With DFT (PBEsol), we obtain for AlBP2 [R3m] (remark: without LO-TO splitting) a maximum zone-center phonon frequency (no LO-TO splitting) of 707 1/cm.
Calculations on Ta2VN3 [P-6m2] with DFT (PBEsol) (remark: without LO-TO splitting) yield a maximum zone-center phonon frequency (no LO-TO splitting) of 644 1/cm.
Calculations on GaScIn2N4 [R-3m] with DFT (PBEsol) (remark: without LO-TO splitting) yield a maximum zone-center phonon frequency (no LO-TO splitting) of 609 1/cm.
Calculations on TaNb2CN2 [P3m1] with DFT (PBEsol) (remark: without LO-TO splitting) yield a maximum zone-center phonon frequency (no LO-TO splitting) of 684 1/cm.
With DFT (PBEsol), we obtain for ZrTiNb2N4 [I-4m2] (remark: without LO-TO splitting) a maximum zone-center phonon frequency (no LO-TO splitting) of 614 1/cm.
Calculations on antifluorite K2O [Fm-3m] with DFT-LDA (remark: without LO-TO splitting) yield a maximum zone-center phonon frequency (no LO-TO splitting) of 246 1/cm.
Calculations on C15 Laves phase BaPd2 [Fd-3m] with PET-OMAD-S (machine-learned potential) (remark: without LO-TO splitting) yield a maximum zone-center phonon frequency (no LO-TO splitting) of 192 1/cm.
With DFT (PBEsol), we obtain for NiCu2Al [F-43m] (remark: without LO-TO splitting) a maximum zone-center phonon frequency (no LO-TO splitting) of 318 1/cm.
With SevenNet-l3i5 (machine-learned potential), we obtain for Ta3NbC4 [Cmmm] (remark: without LO-TO splitting) a maximum zone-center phonon frequency (no LO-TO splitting) of 638 1/cm.
Calculations on Al3NAs2 [I-4m2] with PET-OMAD-S (machine-learned potential) (remark: without LO-TO splitting) yield a maximum zone-center phonon frequency (no LO-TO splitting) of 479 1/cm.
With DFT (PBEsol), we obtain for LiMgN [F-43m] (remark: without LO-TO splitting) a maximum zone-center phonon frequency (no LO-TO splitting) of 494 1/cm.
With PET-MAD-S 1.6 (machine-learned potential), we obtain for TiMo3 [P4/mmm] (remark: without LO-TO splitting) a maximum zone-center phonon frequency (no LO-TO splitting) of 267 1/cm.
With EAM (force field), we obtain for D022 TaAl3 (remark: without LO-TO splitting) a maximum zone-center phonon frequency (no LO-TO splitting) of 277 1/cm.
With DFT (PBEsol), we obtain for half-Heusler LiZnAs (remark: without LO-TO splitting) a maximum zone-center phonon frequency (no LO-TO splitting) of 339 1/cm.
With PET-OMat-S (machine-learned potential), we obtain for CaSe [Fm-3m] (on the lattice of PbSe) (remark: without LO-TO splitting) a maximum zone-center phonon frequency (no LO-TO splitting) of 121 1/cm. As measured, unstrained CaSe (Fm-3m) has a highest zone-centre phonon of 168 cm⁻¹ (single crystal, infrared reflection).
Calculations on rutile-type SiO2 (at 16 GPa) with DFT (PBEsol) (remark: without LO-TO splitting) yield a maximum zone-center phonon frequency (no LO-TO splitting) of 990 1/cm. As measured, SiO2 (P42/mnm) at ambient pressure has a highest zone-centre phonon of 966.2 cm⁻¹ (Raman).
Calculations on In3BN4 [R-3m] with GFN1-xTB (tight binding) (remark: without LO-TO splitting) yield a maximum zone-center phonon frequency (no LO-TO splitting) of 389 1/cm.
Calculations on delafossite CuGaO2 (at 5 GPa) with DFT (PBEsol) (remark: without LO-TO splitting) yield a maximum zone-center phonon frequency (no LO-TO splitting) of 730 1/cm. Experimentally, CuGaO2 (rhombohedral delafossite, R-3m) at ambient pressure has a highest zone-centre phonon of 729 cm⁻¹ (Raman spectroscopy).
With r2SCAN meta-GGA, we obtain for TiAgAl [I4mm] (remark: without LO-TO splitting) a maximum zone-center phonon frequency (no LO-TO splitting) of 312 1/cm.
Calculations on L12 PdCu3 [Pm-3m] with MEAM (force field) (remark: without LO-TO splitting) yield a maximum zone-center phonon frequency (no LO-TO splitting) of 212 1/cm.
Calculations on CrB-type NbB [Cmcm] with PET-OMAD-S (machine-learned potential) (remark: without LO-TO splitting) yield a maximum zone-center phonon frequency (no LO-TO splitting) of 584 1/cm.
Calculations on alpha-Mg3Sb2 (-1.5% uniaxial strain along [11-20], other dimensions held) with r2SCAN meta-GGA (remark: without LO-TO splitting) yield a maximum zone-center phonon frequency (no LO-TO splitting) of 255 1/cm.
With DFT (PBEsol), we obtain for NbMo [Pm-3m] (remark: without LO-TO splitting) a maximum zone-center phonon frequency (no LO-TO splitting) of 258 1/cm.
Calculations on LiF [Fm-3m] with DFT (PBEsol) (remark: without LO-TO splitting) yield a maximum zone-center phonon frequency (no LO-TO splitting) of 315 1/cm. In the lab, it shows a highest zone-centre phonon of 305.2 cm⁻¹.